DFT results

| Compound | Symmetry | System | Functional | Remark | Result | expt. |
|---|---|---|---|---|---|---|
| plutonium ruthenium boride PuRuB₄ | Cmmm | uniaxial strain ∥ [010]: +3% | PBEsol | not the ground state | DOS within ~0.4 eV of EF 0.869 states/eV per atom; degree of spin polarisation around EF 69.14 %; largest atomic spin magnetic moment 4.164 μ_B; strain energy 12.70 meV per atom; uniaxial stress (+ tensile, − compressive) 13.27 GPa | - |
| BaSrCo₂Rh₄In₈ | P2/m | - | PBEsol | - | DOS within ~0.4 eV of EF 0.648 states/eV per atom; VRH shear modulus G 38.33 GPa; polycrystalline Young's modulus (Hill) 98.05 GPa; VRH Poisson's ratio 0.279; polycrystalline longitudinal sound velocity 3.889 km/s; speed of sound (shear waves, polycrystal) 2.153 km/s | - |
| Hf-Pd-Ga compound HfPd₉Ga₂ | P4/mmm | at the lattice parameters of HfPd₉Sn₂ | SCAN | - | DOS within ~0.4 eV of EF 0.632 states/eV per atom | - |
| Ir₅Ni₂Si₂Ge₂ | P3m1 | - | PBEsol | - | DOS within ~0.4 eV of EF 0.713 states/eV per atom | - |
| NbNi6Ge6 | P6/mmm | - | r2SCAN | - | DOS within ~0.4 eV of EF 0.607 states/eV per atom; VRH shear modulus G 83.12 GPa; polycrystalline Young's modulus (Hill) 215.5 GPa; elastic stiffness coefficient c11 262.0 GPa; elastic stiffness coefficient c12 113.7 GPa; elastic stiffness coefficient c13 116.6 GPa | - |
| AlB2-type CrB₂ | P6/mmm | uniaxial strain ∥ [0001]: +1% | PBEsol | - | DOS within ~0.4 eV of EF 0.694 states/eV per atom; largest atomic spin magnetic moment 1.153 μ_B; strain energy 0.738 meV per atom; uniaxial stress (+ tensile, − compressive) 3.401 GPa | unstrained CrB2 (hexagonal C32 (AlB2-type), P6/mmm): ordered moment = 0.5 μB (single crystal, for Cr, neutron scattering) |
| Co-Rh-Ni-Al compound CoRhNi₄Al₈ | P2/m | - | PBEsol | - | DOS within ~0.4 eV of EF 0.265 states/eV per atom | - |
| Hf₃Zr₆Ti₃Fe₂Se₄ | P31m | at p = 3 GPa | HSE06 | - | DOS within ~0.4 eV of EF 0.469 states/eV per atom | - |
| calcium cobalt oxide Ca₃Co₂O₆ | R-3c | - | PBEsol | - | DOS within ~0.4 eV of EF 0.477 states/eV per atom; degree of spin polarisation around EF -62.71 %; largest atomic spin magnetic moment 2.697 μ_B | ordered moment = 5.25 μB (trigonal, single crystal, for Co, magnetometry) |
| Fe4Pd4Pt5 | I4/m | - | vdW-DF | - | DOS within ~0.4 eV of EF 0.848 states/eV per atom; degree of spin polarisation around EF -38.63 %; largest atomic spin magnetic moment 3.052 μ_B | - |
| Ba2SrFe3O9 | P-3m1 | +1.5% shear strain between [11-20] and [1-100] | r2SCAN | doubtful: the cells may differ in a second way, such as a distortion that only some of them made, so their differences needn't come from the stated change | DOS within ~0.4 eV of EF 0.143 states/eV per atom; degree of spin polarisation around EF 35.59 %; largest atomic spin magnetic moment 3.339 μ_B; strain energy 0.061 meV per atom; shear stress component 1.339 GPa | - |
| molybdenum nickel arsenide MoNi₉As₂ | P4/mmm | (110) biaxial strain, ε∥ = +3.6%, ε⊥ = 0 | PBEsol | - | DOS within ~0.4 eV of EF 1.090 states/eV per atom; strain energy 38.04 meV per atom; average of the two in-plane principal stresses (tension taken as positive) 13.84 GPa | - |